Computed values

At the r²SCAN level, a Pb-for-P substitution in boron subphosphide (B6P) (space group R-3m) (on 1 of 4 sublattice sites) shows a lattice constant a of 6.101 Å, a lattice constant c of 12.02 Å, a mean distance from the doped site to its 3 nearest neighbours of 2.143 Å and a change in volume per atom of 5.905 %.
As measured, PtBi2 (P31m) has a = 6.571, c = 6.171 Å (trigonal layered, noncentrosymmetric P31m, single crystal, single-crystal X-ray diffraction). According to GGA-PBE, t-platinum dibismuthide has a lattice constant a of 6.686 Å and a lattice constant c of 6.297 Å.
According to PBE+D3(BJ), Mo2 S3 Se3 W1 (space group Cm) has a lattice constant a of 12.55 Å, a lattice constant b of 3.216 Å, a lattice constant c of 9.705 Å, a density of 7.052 g/cm³, a mean distance to the nearest neighbour of 2.441 Å and a β of the conventional cell of 121.6 °.
At the GGA-PBEsol level, an O-for-N substitution (site 3 of 4) in ordered In0.75Al0.25N (space group Cm) (on 1 of 16 sublattice sites) shows a lattice constant a of 12.63 Å, a lattice constant b of 3.417 Å, a lattice constant c of 5.959 Å, a mean distance from the doped site to its 4 nearest neighbours of 2.163 Å and a change in volume per atom of 0.642 %.